With DFT (PBEsol), we obtain for Si substituting for Ga in TlGaO2 (C2/m) (1 in 6) a calculated maximum gap around the Fermi energy of 0.806 eV and a calculated HOMO-LUMO gap of 0.000 eV.
Calculations on the (001) surface of TaNb₂ (No. 139) (thickness t = 9.8 Å) with MS-PBEl yield a density of states within about 0.2 eV of the Fermi energy of 0.985 states/eV per atom.
Calculations on the (001) surface of Ta8Pt (Fmmm) (13.6 Å film) with r2SCAN meta-GGA yield a calculated band gap of 0.00 eV.
Calculations on V4AuSiC2 (P-6m2) with DFT (PBEsol) (remark: without LO-TO splitting) yield a highest-frequency Γ mode without LO–TO splitting of 721 1/cm.
Calculations on hexagonal close-packed titanium with r2SCAN meta-GGA yield an a-axis length of 2.934 Å and a c-axis lattice parameter of 4.643 Å. Experimentally, Ti (P63/mmc) has a = 2.95, c = 4.688 Å (A3 (hcp)).
With PBEsol+DMFT, we obtain for ScCo₄Sb₂ (No. 136) a largest long-lived d-shell local moment in the paramagnetic state of 0.557 μB and a maximum instantaneous local moment of a d shell of 1.502 μB.
Calculations on the (10-11) surface of Ni3Ge2 (R-3m) (8.3 Å film) with SG4 (remark: doubtful: it includes the strain energy of another functional's geometry) yield a surface formation energy of 1.66 J m⁻².
Calculations on the (11-20) surface of Sc2C (P-3m1) (6.6 Å film) with HSE06 hybrid DFT (remark: doubtful: it includes the strain energy of another functional's geometry) yield a surface formation energy of 1.62 J m⁻².
With HISS, we obtain for the (11-20) surface of dimolybdenum carbide (No. 166) (thickness t = 7.4 Å) a calculated band gap of 0.00 eV. Experiment gives bulk Mo2C (phase not stated) a band gap of 0 eV (a metal, no gap).
With vdW-DF2, we obtain for a neutral Co interstitial in BaCoS₂O₈ (No. 12) (36-atom cell, chemical potentials of the pure elements) (remark: doubtful: it includes the strain energy of another functional's geometry) an energy of formation of 2.77 eV.
With vdW-DF3-opt2, we obtain for the (100) surface of Cd₃Hg₂SeTe₄ (No. 44) (thickness t = 6.8 Å) (remark: doubtful: it includes the strain energy of another functional's geometry) a surface formation energy of 0.32 J m⁻².
With PBEsol+SOC, we obtain for TiCo₂Si (No. 225) a net magnetization of 0.49 μ_B/atom. Experimentally, TiCo2Si (Fm-3m) has a saturation moment per atom of 0.49 μB (L2_1 Heusler, 5 K, SQUID magnetometry).
Calculations on the (001) surface of Ti₂As (No. 139) (thickness t = 7.0 Å) with DFT-LDA yield a work function Φ of 3.47 eV.
With r2SCAN meta-GGA, we obtain for MgZn₄S₃Te₂ (No. 160) a harmonic mean of the directional hole effective masses of 0.417 m0.
With MS1, we obtain for the (10-10) surface of Nb2Ru (P-3m1) (15.6 Å film) a density of states within about 0.2 eV of the Fermi energy of 0.661 states/eV per atom.
With DFT (PBEsol), we obtain for Li₄Ag₃ (No. 139) (remark: doubtful: it relaxed to a cell whose proportions differ from the given one's by over 8%) a density of states within about 0.4 eV of the Fermi energy of 0.317 states/eV per atom.
Calculations on the (100) surface of Fe₃Pt₄Ni₂ (No. 12) (thickness t = 7.8 Å) with AM05 yield a density of states within about 0.2 eV of the Fermi energy of 1.107 states/eV per atom and a highest spin magnetic moment among all atomic sites of 3.149 μB.
With vdW-DF, we obtain for P on the Te site (next to 6 Te) in PbTe₃ (No. 129) (substitution level 1/24) (remark: doubtful: it includes the strain energy of another functional's geometry) a substitution energy E_sub of 0.95 eV.
Calculations on Se on the B site in YNi₃AuB (No. 162) (substitution level 1/6) with optB88-vdW (remark: doubtful: it includes the strain energy of another functional's geometry) yield a substitution energy E_sub of 2.07 eV.
With HISS, we obtain for W₉SnPt₁₇ (No. 44) a density of states within about 0.4 eV of the Fermi energy of 0.400 states/eV per atom.
With HSE06 hybrid DFT, we obtain for the (11-20) surface of Ti₄TaRu₃Cu₂ (No. 160) (thickness t = 6.5 Å) (remark: doubtful: it includes the strain energy of another functional's geometry) a surface formation energy of 2.26 J m⁻².
Calculations on Mn₂Co₈AlIn₅ (No. 10) with r2SCAN meta-GGA yield a formation energy of 0.04 eV per atom.
With r2SCAN+rVV10, we obtain for the (100) surface of CsCaMnCl6 (C2) (6.9 Å film) a highest spin magnetic moment among all atomic sites of 3.670 μB.
With r2SCAN meta-GGA, we obtain for the (100) surface of SrMg₂PtGa (No. 107) (thickness t = 6.6 Å) a surface formation energy of 0.93 J m⁻².